First-principles data

With r²SCAN+rVV10, we obtain for claudetite II (As2O3) (space group P21/c) a bulk modulus of 21 GPa. Measurements on As2O3 (P21/c) find a bulk modulus of 21 GPa (synchrotron powder diffraction in helium to 30 GPa).
With r2SCAN, we obtain for Sc5Pd9Si7 (space group P-6, hexagonal) a nearest neighbours (Pd–Si) of 2.36 Å and a nearest neighbours (Sc–Si) of 2.77 Å.
Calculations on AgCrSnSe3 (space group Cmcm, orthorhombic) with HSE06 yield a theoretical least direct gap of 1.39 eV and a theoretical band gap with spin-orbit coupling of 0.97 eV.
With r²SCAN+rVV10, we obtain for C6H10N2Na2O10S2Zn (space group P2_1/c, monoclinic) a volume of 10.1 Å³/atom. In experiments on C6H10N2Na2O10S2Zn (P21/c), the volume is 10.51 Å³/atom (296 K, diffraction).